Computed values

compound & symmetry & system & method & remark & result & observed \\
\hline
CuZnHgBSe4 & I-4 & - & DFT-r2SCAN & - & mean atomic volume 20.9 Å³/atom & - \\
GaB$_3$P$_3$Sb & Cm, no. 8 & - & DFT-PBEsol & - & mean atomic volume 15.0 Å³/atom & - \\
In$_5$NP$_2$As$_2$ & R3m, no. 160 & at p = 2 GPa & DFT-r2SCAN & - & a 4.070 Å; c 50.18 Å; ρ$_{calc}$ 5.535 g cm⁻³; mean distance to the closest neighbouring atom 2.444 Å; shortest In–neighbor distance in the first coordination shell 2.153 Å; maximum distance from In to its first-shell neighbors 2.605 Å & - \\
AsSeCl & P63mc & - & LDA (VWN) & - & m$_e$* 0.28 mₑ & - \\
NiRh2 & Immm & on the lattice of IrRh2 & DFT-PBEsol & - & N(E) within ~0.2 eV of E$_F$ 1.978 states/eV per atom; mean Fermi speed 2.402 10⁵ m/s; spin polarization around the Fermi energy 2.32 %; maximum site-projected spin moment 0.276 μB; orientationally averaged unscreened plasma frequency 5.576 eV; ρ × λ (directional average) 4.986 10⁻¹⁶ Ω m² & - \\
CrW$_2$Si$_2$C$_5$ & P3m1, no. 156 & fixed W$_2$HfSi$_2$C$_5$ cell & DFT-HSE06 & - & net spin moment 0.27 μ_B/atom & - \\
In$_2$Ti$_6$P & P-62m, no. 189 & - & DFT-HSE06 & doubtful: it includes the strain energy of another functional's geometry & formation energy per atom -0.51 eV atom⁻¹ & - \\
ordered Hg$_{0.2}$Zn$_{0.8}$S$_{0.2}$Te$_{0.8}$ & R3m, no. 160 & +1% [1-100] uniaxial strain, lateral dimensions fixed & PET-MAD-S 1.6 (machine-learned potential) & - & lowest zone-center optical phonon frequency (negative if imaginary) 22.04 cm-1 & - \\
indium orthotantalate & C2/m, no. 12 & - & DFT-HSE06 & - & calculated band gap E$_g$ 5.18 eV & - \\
ScLi$_2$O$_2$F & P-3m1, no. 164 & - & DFT-r2SCAN & - & m$_e$* 1.32 mₑ & - \\
PbSTe & P6$_3$mc, no. 186 & - & rVV10 & without LO-TO splitting & highest phonon wavenumber at q = 0 (without LO–TO splitting) 187 cm-1 & - \\
Cr$_2$CP$_2$ & C2/m, no. 12 & fixed V$_2$CP$_2$ cell & HSE06+D3(BJ) & - & N(E) within ~0.2 eV of E$_F$ 0.549 states/eV per atom & - \\
AlGa$_2$AsSb$_2$ & I-4m2, no. 119 & -3% [110] uniaxial strain, lateral dimensions fixed & DFT-PBEsol & - & mean distance to the closest neighbouring atom 2.704 Å; shortest Ga–neighbor distance in the first coordination shell 2.691 Å; maximum distance from Ga to its first-shell neighbors 2.839 Å & - \\
RbNaCdS2 & I-4m2 & - & DFT-PBEsol & - & m$_e$* 0.23 mₑ & - \\
GaAg$_2$BSe$_2$S$_2$ & C2, no. 5 & - & DFT-r2SCAN & - & m$_e$* 0.17 mₑ & - \\
CsAgMgTe2 & I-4m2 & +3% uniaxial strain along [100] & r2SCAN+rVV10 & - & mean atomic volume 33.5 Å³/atom & - \\
NbZrTa2Ge2 & I4mm & - & DFT-r2SCAN & without LO-TO splitting & highest phonon wavenumber at q = 0 (without LO–TO splitting) 257 cm-1 & - \\
MgRbSbCl$_6$ & P312, no. 149 & - & DFT-r2SCAN & without LO-TO splitting & highest phonon wavenumber at q = 0 (without LO–TO splitting) 292 cm-1 & - \\
ordered Mg$_{0.6}$Zn$_{0.4}$O & C2/m, no. 12 & under biaxial strain of +0.75% in the (010) plane & MACE-MPA-0 (machine-learned potential) & - & E(ε) − E(0) 1.123 meV atom⁻¹; average in-plane stress (tensile positive) 2.410 GPa & - \\
hexagonal tungsten monocarbide & P-6m2, no. 187 & - & GW (G0W0 from PBEsol) & - & N(E) within ~0.2 eV of E$_F$ 0.117 states/eV per atom & - \\
WNa$_3$O$_3$F$_3$ & R3, no. 146 & - & G0W0+BSE & - & lowest direct exciton binding energy 3.528 eV; excitation energy of the lowest-lying bright excitonic state 5.799 eV; 589 nm refractive index with excitonic contributions included 1.594 & - \\
MoPAs & Cmc2$_1$, no. 36 & - & PBEsol+DMFT & - & largest screened d-shell local moment in the paramagnetic phase 0.056 μB; largest instantaneous d-electron local moment 1.711 μB; quasiparticle mass enhancement 1.087 & - \\
alpha-titanium & P6$_3$/mmc, no. 194 & - & DFT-PBEsol & - & mean atomic volume 16.7 Å³/atom & volume 17.66 Å³/atom (diffraction) \\
Ru$_6$Ti$_2$B & Fm-3m, no. 225 & - & DFT-PBEsol & - & mean atomic volume 13.2 Å³/atom & - \\
ordered Hf$_{0.5}$Zr$_{0.5}$Re$_2$ & F-43m, no. 216 & - & DFT-PBEsol & - & bulk modulus 273 GPa & - \\
ZnRhLaGe$_2$ & I-4m2, no. 119 & - & PBEsol+DMFT & - & largest screened d-shell local moment in the paramagnetic phase 0.056 μB; largest instantaneous d-electron local moment 1.147 μB; quasiparticle mass enhancement 1.049 & - \\
AuCl & I41/amd & -1.5% biaxial strain in the (001) plane & HSE06@PBE & - & calculated band gap E$_g$ 2.22 eV & - \\
AlBAs2 & R3m & -2% uniaxial strain along [1-100] & LDA+SOC & doubtful: the gap is so narrow that the bands may be crossed or inverted & calculated minimum direct band gap 0.474 eV & - \\
Rb2SCl6 & Fm-3m & - & PET-MAD-S 1.6 (machine-learned potential) & without LO-TO splitting & highest phonon wavenumber at q = 0 (without LO–TO splitting) 362 cm-1 & - \\
GaLu$_3$SiGe$_3$O$_{14}$ & C2/m, no. 12 & - & DFT-r2SCAN & - & ρ$_{calc}$ 7.874 g cm⁻³; mean distance to the closest neighbouring atom 1.887 Å; a 11.70 Å; b 6.912 Å; c 6.755 Å; β (conventional cell) 124.7 ° & - \\
Al$_3$Cu$_6$SrBa$_2$ & C2/m, no. 12 & - & DFT-HSE06 & - & formation energy per atom -0.22 eV atom⁻¹ & - \\
TiNa$_3$F$_7$ & R3m, no. 160 & - & DFT-r2SCAN & - & single-crystal elastic constant C44 29.53 GPa; Γ-point frequency of the computational cell's topmost phonon branch 558.7 cm-1; VRH Poisson's ratio 0.393; polycrystalline longitudinal sound velocity 4.409 km s⁻¹; polycrystalline transverse sound velocity 1.849 km s⁻¹; θ$_D$^el 266.8 K & - \\